Cd$_3$Mg$_3$SSe$_5$ [#156] / SevenNet-l3i5+D3(BJ) (machine-learned potential) / E$_f$ -0.91 eV per atom
WHfSi$_2$O$_8$ [#44] / SevenNet-0+D3(BJ) (machine-learned potential) / softest optical mode frequency at q = 0 (negative if unstable) -108.0 cm⁻¹
Ta2Nb3VN6 [P3m1], +2% uniaxial strain along [1-100] / DFT (PBEsol) / average volume per atom 10.4 Å3/atom
NiFe [R-3m], +1.5% biaxial strain in the (0001) plane / DFT (PBE) / magnetization M 1.58 μ_B/atom [observed: unstrained NiFe (alloy, Fm-3m): saturation moment per atom 1.64 μB (magnetic induction)]
Sc$_2$O$_3$ (scandium oxide) [#167] / DFT-LDA / softest optical mode frequency at q = 0 (negative if unstable) 213.7 cm⁻¹
4H-Ge [#194], biaxially strained by +2.25% in the (10$\bar{1}$0) plane, cell otherwise fixed / GFN1-xTB (tight binding) (remark: without LO-TO splitting) / highest Γ-point phonon frequency 214 cm⁻¹ [observed: unstrained Ge (diamond type, Fd-3m): highest zone-centre phonon 301 cm⁻¹ (Raman scattering)]
alpha-Ti [#194], -2.4% equibiaxial strain in (10$\bar{1}$0) / PET-MAD-S 1.6 (machine-learned potential) / strain energy E$_s$ 5.913 meV/atom / average of the two in-plane principal stresses (tension taken as positive) -2.139 GPa
Pb2Si4C3Ge3 [P3m1] / rev-vdW-DF2 / calculated density 6.279 g/cm3 / mean distance to the closest neighbouring atom 2.200 Å / cell parameter a 3.168 Å / length of lattice vector c 23.75 Å / mean distance between the Pb site and its first-shell neighbors 3.148 Å
ordered Ga$_{0.5}$In$_{0.5}$N [#160] / DFT (PBEsol) / softest optical mode frequency at q = 0 (negative if unstable) 102.9 cm⁻¹
In$_2$AlP$_2$As [#8] / DFT-LDA / average volume per atom 24.1 Å3/atom
NbReSi4 [C2/m] / PET-OMAD-S (machine-learned potential) / incompressibility 195 GPa
InSb$_3$S$_6$ [#160] / PBE+D3(BJ) / average volume per atom 23.2 Å3/atom